Simulation summary

According to PBEsol+U, triclinic Cu₂PO₄ (space group P-1) has a clamped-ion dielectric permittivity ε(∞) of 4.24, an ionic contribution to the dielectric constant of 7.88, a refractive index of 2.06, a Δn of 0.181, an electronic zero-frequency reflectivity R(0) of 0.120 and a high-frequency polarizability α∞ of 10.1 Å³ per formula unit.
At the DFT-r2SCAN level, cubic SrSnF₆ (space group Fm-3m) (remark: has imaginary modes) shows a clamped-ion dielectric permittivity ε(∞) of 1.79, an ionic contribution to the dielectric constant of 2.47, a refractive index of 1.34, a Δn of 0.000, an electronic zero-frequency reflectivity R(0) of 0.021 and a high-frequency polarizability α∞ of 8.34 Å³ per formula unit.
At the DFT-HSE06 level, Li₆CoCl₈ Suzuki phase shows a clamped-ion dielectric permittivity ε(∞) of 2.91, a refractive index of 1.71, a Δn of 0.000, an electronic zero-frequency reflectivity R(0) of 0.068 and a high-frequency polarizability α∞ of 24.8 Å³ per formula unit.
According to DFT-HSE06, BaTi2F10 (space group C2/c) has a clamped-ion dielectric permittivity ε(∞) of 2.49, a refractive index of 1.58, a Δn of 0.018, an electronic zero-frequency reflectivity R(0) of 0.050 and a high-frequency polarizability α∞ of 14.1 Å³ per formula unit.
At the DFT-HSE06 level, orthorhombic AlBS₃ (space group Cmc2₁) shows a clamped-ion dielectric permittivity ε(∞) of 5.40, a refractive index of 2.32, a Δn of 0.311, an electronic zero-frequency reflectivity R(0) of 0.159 and a high-frequency polarizability α∞ of 11.8 Å³ per formula unit.
According to r²SCAN and r²SCAN+rVV10, orthorhombic Pb₃SnTe₄ (space group Pmn2₁) (remark: has imaginary modes) has a clamped-ion dielectric permittivity ε(∞) of 14.5, a refractive index of 3.80, a Δn of 1.462, an electronic zero-frequency reflectivity R(0) of 0.341, a high-frequency polarizability α∞ of 61.9 Å³ per formula unit and a highest infrared-active longitudinal optical mode frequency of 144 cm-1. Measurements on Sn0.25Pb0.75Te (alloy, Fm-3m) find an electronic permittivity of 38 (film, 300 K, infrared reflectivity).
At the DFT-r2SCAN level, tetragonal La₂MoO₆ (space group I-42m) shows a clamped-ion dielectric permittivity ε(∞) of 3.87, an ionic contribution to the dielectric constant of 11.0, a refractive index of 1.97, a Δn of 0.000, an electronic zero-frequency reflectivity R(0) of 0.106 and a high-frequency polarizability α∞ of 17.4 Å³ per formula unit.
At the DFT-r2SCAN level, orthorhombic Hg(OH)F (space group P2₁2₁2₁) shows a clamped-ion dielectric permittivity ε(∞) of 3.43, an ionic contribution to the dielectric constant of 5.32, a refractive index of 1.85, a Δn of 0.180, an electronic zero-frequency reflectivity R(0) of 0.089 and a high-frequency polarizability α∞ of 5.45 Å³ per formula unit.
According to DFT-HSE06, MgTaNbO6 (space group P21212) has a clamped-ion dielectric permittivity ε(∞) of 4.15, a refractive index of 2.04, a Δn of 0.158, an electronic zero-frequency reflectivity R(0) of 0.116 and a high-frequency polarizability α∞ of 12.5 Å³ per formula unit.
According to DFT-r2SCAN, lisitsynite (KSi₂BO₆) has a clamped-ion dielectric permittivity ε(∞) of 2.45, an ionic contribution to the dielectric constant of 3.20, a refractive index of 1.57, a Δn of 0.001, an electronic zero-frequency reflectivity R(0) of 0.049 and a high-frequency polarizability α∞ of 9.53 Å³ per formula unit. Experimentally, it has a refractive index of 1.564 (at 589 nm, greatest principal value, immersion).
At the r²SCAN and HSE06 level, trigonal Yb₂O₂(CN₂) (space group P-3m1) shows a clamped-ion dielectric permittivity ε(∞) of 3.76, an ionic contribution to the dielectric constant of 7.31, a refractive index of 1.94, a Δn of 0.302, an electronic zero-frequency reflectivity R(0) of 0.102 and a high-frequency polarizability α∞ of 10.6 Å³ per formula unit.
At the r²SCAN+rVV10 and PBEsol+U level, monoclinic ZnMnIn₄S₈ (space group Cm) shows a clamped-ion dielectric permittivity ε(∞) of 6.76, an ionic contribution to the dielectric constant of 4.20, a refractive index of 2.60, a Δn of 0.032, an electronic zero-frequency reflectivity R(0) of 0.197 and a high-frequency polarizability α∞ of 50.8 Å³ per formula unit.
At the DFT-HSE06 level, chalcopyrite InGaP₂ (space group I-42d) shows a clamped-ion dielectric permittivity ε(∞) of 9.10, a refractive index of 3.02, a Δn of 0.022, an electronic zero-frequency reflectivity R(0) of 0.252 and a high-frequency polarizability α∞ of 15.9 Å³ per formula unit.
At the DFT-HSE06 level, Sc2WO6 (space group P321) shows a clamped-ion dielectric permittivity ε(∞) of 4.49, a refractive index of 2.12, a Δn of 0.080, an electronic zero-frequency reflectivity R(0) of 0.129 and a high-frequency polarizability α∞ of 13.5 Å³ per formula unit.
According to r²SCAN+U+rVV10 and HSE06, monoclinic CoSeO₃·H₂O (space group P2₁/c) has a clamped-ion dielectric permittivity ε(∞) of 3.14, an ionic contribution to the dielectric constant of 3.00, a refractive index of 1.77, a Δn of 0.153, an electronic zero-frequency reflectivity R(0) of 0.078 and a high-frequency polarizability α∞ of 8.56 Å³ per formula unit.
At the DFT-r2SCAN level, alpha-Mg₂SiO₄ shows a clamped-ion dielectric permittivity ε(∞) of 2.72, an ionic contribution to the dielectric constant of 4.16, a refractive index of 1.65, a Δn of 0.032, an electronic zero-frequency reflectivity R(0) of 0.060 and a high-frequency polarizability α∞ of 6.30 Å³ per formula unit. When it is measured, the refractive index is 1.65 (orthorhombic, at 589 nm) and the size of the birefringence is 0.035 (forsterite, at 589 nm).
According to DFT-r2SCAN, tetragonal CuMg₂InS₄ (space group I-42m) has a clamped-ion dielectric permittivity ε(∞) of 5.42, an ionic contribution to the dielectric constant of 2.51, a refractive index of 2.33, a Δn of 0.108, an electronic zero-frequency reflectivity R(0) of 0.159 and a high-frequency polarizability α∞ of 25.0 Å³ per formula unit.
According to DFT-HSE06, orthorhombic CaCu₂O₄ (space group Pmna) has a clamped-ion dielectric permittivity ε(∞) of 5.29, a refractive index of 2.30, a Δn of 0.622, an electronic zero-frequency reflectivity R(0) of 0.155 and a high-frequency polarizability α∞ of 12.0 Å³ per formula unit.
At the r²SCAN and r²SCAN+rVV10 level, orthorhombic LaAuS₂ (space group Pnnm) shows a clamped-ion dielectric permittivity ε(∞) of 6.91, an ionic contribution to the dielectric constant of 19.3, a refractive index of 2.63, a Δn of 0.242, an electronic zero-frequency reflectivity R(0) of 0.201 and a high-frequency polarizability α∞ of 16.0 Å³ per formula unit.
At the r²SCAN and r²SCAN+rVV10 level, tetragonal AuInTe₂ (space group I-42m) shows a clamped-ion dielectric permittivity ε(∞) of 8.61, an ionic contribution to the dielectric constant of 2.71, a refractive index of 2.93, a Δn of 0.200, an electronic zero-frequency reflectivity R(0) of 0.242 and a high-frequency polarizability α∞ of 22.8 Å³ per formula unit. Measurements on AuInTe2 (chalcopyrite, I-42d) find a refractive index of 3.3 (film, at 650 nm).
According to r²SCAN+U and HSE06, BiMgMnO6 (space group P-1) has a clamped-ion dielectric permittivity ε(∞) of 10.8, an ionic contribution to the dielectric constant of 22.1, a refractive index of 3.28, a Δn of 2.023, an electronic zero-frequency reflectivity R(0) of 0.284 and a high-frequency polarizability α∞ of 18.5 Å³ per formula unit.
According to DFT-r2SCAN, Na5MoO4N (space group Cmcm) (remark: has imaginary modes) has a clamped-ion dielectric permittivity ε(∞) of 3.09, a refractive index of 1.76, a Δn of 0.014, an electronic zero-frequency reflectivity R(0) of 0.076, a high-frequency polarizability α∞ of 14.7 Å³ per formula unit and a highest infrared-active longitudinal optical mode frequency of 987 cm-1.
At the DFT-HSE06 level, Sr-hardystonite (Sr₂ZnSi₂O₇) shows a clamped-ion dielectric permittivity ε(∞) of 2.74, a refractive index of 1.65, a Δn of 0.007, an electronic zero-frequency reflectivity R(0) of 0.061 and a high-frequency polarizability α∞ of 14.5 Å³ per formula unit.
At the DFT-r2SCAN level, orthorhombic Ba₅Nb₂O₁₀ (space group Cmc2₁) (remark: has imaginary modes) shows a clamped-ion dielectric permittivity ε(∞) of 4.06, a refractive index of 2.02, a Δn of 0.062, an electronic zero-frequency reflectivity R(0) of 0.113, a high-frequency polarizability α∞ of 35.1 Å³ per formula unit and a highest infrared-active longitudinal optical mode frequency of 790 cm-1.